Simulation summary

## SnNiBr4, nanosheet, constrained to the CoNiBr4 lattice
WC results
largest single-site spin moment (m_max): 1.297 Bohr magnetons

## SiSn in P63mc, at 4 GPa
GFN1-xTB (tight binding) results
V/N: 25.9 Å3/atom

## NaRuO2 in R-3m, -3% uniaxial strain along [0001]
PET-OMat-S+D3(BJ) (machine-learned potential) results
remark: without LO-TO splitting
maximum zone-center phonon frequency (no LO-TO splitting): 512 cm⁻¹

## ScIn2AlO6 in Cm, No. 8
r2SCAN+D3(BJ) results
V/N: 11.7 Å3/atom

## BAs in P63mc, on the lattice of BP
PET-OMAD-S (machine-learned potential) results
remark: without LO-TO splitting
maximum zone-center phonon frequency (no LO-TO splitting): 851 cm⁻¹
experiment: unstrained BAs (zinc blende, F-43m): highest zone-centre phonon 697.7 cm⁻¹ (single crystal, Raman spectroscopy)

## Mn3SnC in Pm-3m, No. 221, (001) in-plane biaxial strain of -2%
DFT (PBE) results
V/N: 11.5 Å3/atom

## In in I41/amd, No. 141
DFT (LDA) results
density of states N(E) averaged over approximately E_F ± 0.2 eV: 0.514 states/eV per atom
average Fermi velocity: 13.41 10⁵ m/s

## MgGeN2 in R-3m
DFT (PBE) results
ΔH_f: 0.11 eV atom⁻¹

## zinc-blende BeTe
GW (G₀W₀@PBE) results
computed electronic band gap: 2.87 eV
experiment: band gap 2.8 eV (indirect)

## Co7Ni in Pmm2, -0.75% biaxial strain in the (001) plane
DFT (r2SCAN) results
lattice constant a: 3.971 Å
b-axis length: 4.911 Å
lattice constant c: 4.315 Å
density: 9.298 g/cm^3
mean nearest-neighbour distance: 2.440 Å
shortest Ni nearest-neighbour distance: 2.438 Å

## Li2TaNbO6 in R3, +2% biaxial strain in the (0001) plane, other dimensions held
HSE06@PBE results
computed smallest direct gap: 5.402 eV

## fluorite-type CoSi2 in Fm-3m, No. 225, +1% uniaxial strain parallel to [111]
PET-OMat-S (machine-learned potential) results
V/N: 12.9 Å3/atom
experiment: unstrained CoSi2 (Fm-3m): volume 12.87 Å³/atom (diffraction)

## InGa2P2As in Imm2, No. 44
DFT (PBEsol) results
longest Ga bond length in the first coordination shell: 2.440 Å

## MnPdNi6 in P4/mmm, No. 123
PET-OMat-S (machine-learned potential) results
arithmetic mean of the Voigt and Reuss shear moduli: 82.07 GPa
Young's modulus (Voigt–Reuss–Hill average): 213.4 GPa
second-order elastic constant C11: 240.6 GPa
second-order elastic constant C12: 152.2 GPa
second-order elastic constant C13: 142.6 GPa
second-order elastic constant C33: 244.7 GPa

## TiPt2S2Se4, nanosheet
GFN1-xTB (tight binding) results
computed electronic band gap: 0.48 eV

## CoNiCu in P3m1, -1.6% uniaxial strain along [11-20]
DFT (PBE) results
net magnetization: 0.73 Bohr magnetons per atom

## HfWCAl in R3m
DFT (PBEsol) results
V/N: 14.6 Å3/atom

## Al2Zr2O7 in C2/m, No. 12, at 12 GPa
DFT (r2SCAN) results
computed electronic band gap: 3.97 eV

## ordered ScIn0.5Ga0.5BN3 in C2, No. 5
DFT (LDA) results
remark: doubtful: it includes the strain energy of another functional's geometry
ΔH_f: -0.96 eV atom⁻¹

## InGaSSe, sheet, +2% uniaxial strain along a shortest lattice vector
DFT (PBE) results
hole effective mass m_h* harmonically averaged over directions: 0.305 m_0
energy difference ΔE with respect to the unstrained lattice: 1.951 meV/atom
uniaxial stress (tension positive): 1.062 N/m

## ordered Sc0.4In0.2Al0.4N in R-3m, No. 166
DFT (PBEsol) results
lattice constant a: 3.089 Å
lattice constant c: 37.55 Å
density: 5.277 g/cm^3
mean nearest-neighbour distance: 2.157 Å

## Sb3Te4 in P63/m, No. 176
MACE-MPA-0 (machine-learned potential) results
lowest optical phonon frequency at Γ (imaginary shown as negative): -32.41 cm⁻¹

## ZrMoCN in R3m
SCAN results
density of states N(E) averaged over approximately E_F ± 0.2 eV: 0.368 states/eV per atom
average Fermi velocity: 5.046 10⁵ m/s

## WSb in P63/mmc, No. 194
revTPSS results
remark: doubtful
density of states N(E) averaged over approximately E_F ± 0.2 eV: 0.487 states/eV per atom
average Fermi velocity: 3.807 10⁵ m/s